C10H14CuIS2 (C2/m); r2SCAN+rVV10; m_h* (DOS) 13 m₀; effective density of states in the valence band at 300 K 1.1e+21 per cm³; ΔE(VB1–VB2) 0.03 eV
Y3ZrAs4 (Cmmm); DFT-r2SCAN; elastic modulus c44 48.1 GPa; elastic modulus c55 94.4 GPa; elastic modulus c66 48.3 GPa
N6O24Ti17 (C2); r2SCAN+U; average Bader charge of Ti 2.29 e; average Bader charge of O -1.24 e; average Bader charge of N -1.54 e
Ir2O7Sr3 (I4/mmm); DFT-r2SCAN; largest local spin moment inside an integration sphere 0.43 Bohr magnetons [experiment: Ir2O7Sr3 (bilayer Ruddlesden-Popper, Ccce): ordered moment 0.35 μB (single crystal, for Ir, single-crystal neutron diffraction)]
CoCs2O12P4 (P21/c); r2SCAN+U; average Bader charge of Cs 0.92 e; average Bader charge of Co 1.52 e; average Bader charge of P 3.85 e; average Bader charge of O -1.56 e
RuSc3Zn2 (Cmmm), Mössbauer hyperfine parameters of 99Ru; DFT-r2SCAN; Ru isomer shift relative to Ru metal 0.04 mm/s; quadrupolar coupling constant at the Ru nucleus 0.42 mm/s; V_zz(Ru) 5.37 ×10²¹ V/m²; EFG asymmetry parameter η at the Ru site 0.75
La2Au3GaAl4 (P-4m2); DFT-r2SCAN; absorption cross section per unit volume of a small sphere in water from 400 to 700 nm 17 μm²/μm³; absorption cross section per unit volume of a small sphere in water from 700 to 1350 nm 6.5 μm²/μm³
AlInLa (P-6m2); DFT-r2SCAN; plasma energy ħω_p 3.65 eV; r.m.s. Fermi speed 5.30 ×10⁵ m/s; product of electrical resistivity ρ and carrier mean free path λ 20.3 ×10⁻¹⁶ Ω m²; ħω_p,min 3.04 eV; largest principal plasma frequency 3.92 eV; ρ × λ (best axis) 18.3 ×10⁻¹⁶ Ω m²